Computed values

## rhombohedral Pb$_3$HgSTe$_3$ (R3m, rhombohedral)
PBEsol results
remark: doubtful
mean clamped-ion dielectric constant: 10.35
isotropically averaged refractive index n(λ → ∞): 3.218

## triclinic Ru$_3$As$_7$P$_5$ (P1, triclinic), uniaxial strain ∥ [010]: +3%
r2SCAN results
remark: doubtful
mean clamped-ion dielectric constant: 17.91
isotropically averaged refractive index n(λ → ∞): 4.232

## cubic BAs (F$\bar{4}$3m, cubic), 6 GPa
AM05 results
mean clamped-ion dielectric constant: 9.659
isotropically averaged refractive index n(λ → ∞): 3.108
Δn (n$_e$ − n$_o$): 0.000
measured: BAs (F-43m) at ambient pressure: refractive index = 3.04 (at 908 nm, Fabry-Perot interference)

## hexagonal SnCuY$_3$S$_7$ (P6$_3$, hexagonal), (0001)-plane biaxial strain: +3%, cell clamped out of plane
r2SCAN+D3(BJ)-ATM results
mean clamped-ion dielectric constant: 6.816
isotropically averaged refractive index n(λ → ∞): 2.611

## rhombohedral Al$_3$RhS$_6$ (R$\bar{3}$, rhombohedral), under uniaxial strain of +1.6% in the [0001] direction, other dimensions fixed
PBEsol results
remark: doubtful
mean clamped-ion dielectric constant: 11.41
isotropically averaged refractive index n(λ → ∞): 3.378

## Cs2Rb2OAt2 (I4/mmm)
PBEsol results
remark: doubtful
mean clamped-ion dielectric constant: 3.373
isotropically averaged refractive index n(λ → ∞): 1.837

## CaHN (I4mm)
r2SCAN results
mean clamped-ion dielectric constant: 4.185
isotropically averaged refractive index n(λ → ∞): 2.046
Δn (n$_e$ − n$_o$): -0.036

## monoclinic AlInNa$_2$Se$_2$S$_2$ (C2, monoclinic)
PBEsol results
mean clamped-ion dielectric constant: 4.849
isotropically averaged refractive index n(λ → ∞): 2.202

## orthorhombic La$_4$Se$_3$S$_3$ (Pmc2$_1$, orthorhombic)
PBEsol results
remark: doubtful
mean clamped-ion dielectric constant: 8.750
isotropically averaged refractive index n(λ → ∞): 2.958

## tetragonal Ga$_2$Te$_5$ (I4/m, tetragonal)
r2SCAN+D4 results
remark: doubtful
mean clamped-ion dielectric constant: 12.84
isotropically averaged refractive index n(λ → ∞): 3.583

## tetragonal PbCs$_2$Cl$_2$At$_2$ (I4/mmm, tetragonal), 6 GPa
r2SCAN results
remark: doubtful: two programs disagree under PBEsol
mean clamped-ion dielectric constant: 4.529
isotropically averaged refractive index n(λ → ∞): 2.128

## monoclinic HfZnMgO$_4$ (Cm, monoclinic)
r2SCAN+D3(BJ)-ATM results
mean clamped-ion dielectric constant: 3.519
isotropically averaged refractive index n(λ → ∞): 1.876